Simulation summary

Measurements on CeAu2Si2 (I4/mmm) find an ordered moment of 1.29 μB (for Ce, 5 K, ordered moment of the A-type antiferromagnet). r2SCAN+SOC gives CeAu2Si2 (space group I4/mmm) a density of states within about 0.2 eV of the Fermi level of 0.955 states/eV per atom, a largest spin moment on one atom of 0.866 μB and a largest orbital moment on one atom, in size of 0.285 μB.
LDA gives C₁₈H₁₀F₃NO₆S₄ (space group No. 2) (at 2 GPa) a mean electron mass of 5.54 electron masses.
r2SCAN+rVV10+SOC gives Ta₃W (space group No. 71) (+1.8% shear strain between [100] and [010]) a density of states within about 0.2 eV of the Fermi level of 0.908 states/eV per atom and a mean Fermi velocity of 4.872 10⁵ m/s.
TASK gives VNb₂Cr₂N₅ (space group No. 44) a density of states within about 0.2 eV of the Fermi level of 0.390 states/eV per atom, a spin polarisation near the Fermi level of 15.74 % and a largest spin moment on one atom of 3.096 μB.